Simulation summary

When AuBe5-type UNi5 is calculated with r2SCAN+SOC, the volume is 12.5 Å³/atom.

When rhombohedral AgBC4PN3 (space group #160) (under uniaxial strain of -1.2% in the [11-20] direction) is calculated with r²SCAN, the volume is 20.2 Å³/atom.

When C6H8N10O10 (space group P-1) (-1.6% biaxial strain in the (010) plane) is calculated with rVV10, the volume is 9.8 Å³/atom. Experimentally, unstrained C6H8N10O10 (P-1) has a volume of 10.11 Å³/atom (173 K, diffraction).

When tetragonal TiW intermetallic (space group #131) is calculated with r²SCAN, the volume is 16.1 Å³/atom.

We ran PBEsol on orthorhombic lead silicide Pb3Si (space group #51) and found that its volume is 35.1 Å³/atom.

When tetragonal ordered In0.75Al0.25P0.5Sb0.5 (space group #115) is calculated with mBEEF, the volume is 28.3 Å³/atom.

We ran rVV10 on thiourea (thiocarbamide) phase VI (pressure: 3 GPa) and found that its volume is 9.1 Å³/atom.

We ran r²SCAN on tetragonal barium yttrium oxide BaY2O2 (space group #139) and found that its volume is 29.1 Å³/atom.

We ran PET-MAD-S 1.6 (machine-learned potential) on rhombohedral ordered GaAs0.75Sb0.25 (space group #160) and found that its volume is 24.3 Å³/atom.

We ran optB88-vdW on cubic palladium monotelluride (space group #225) (+1.5% biaxial strain parallel to (001)) and found that its volume is 23.3 Å³/atom. When unstrained PdTe (P63/mmc) is measured, the volume is 21.17 Å³/atom (diffraction).

We ran HSE06+D3 on rhombohedral carbonyl sulphide (space group #160) (pressure: 3 GPa) and found that its volume is 17.4 Å³/atom.

When trigonal ordered Mg0.25Cd0.25Hg0.5Se (space group #156) (-1% biaxial strain parallel to (0001)) is calculated with PET-OMAD-S (machine-learned potential), the volume is 27.7 Å³/atom.